According to HSE06, orthorhombic Mg2BaP2 in Pnma has a calculated least direct gap of 1.88 eV.
According to HSE06, orthorhombic MgLi2GeO4 in Imma has a calculated least direct gap of 5.37 eV. Experiment gives MgLi2GeO4 (orthorhombic Pmn2_1, Pmn21) a band gap of 5.47 eV (powder, 300 K, diffuse reflectance spectroscopy).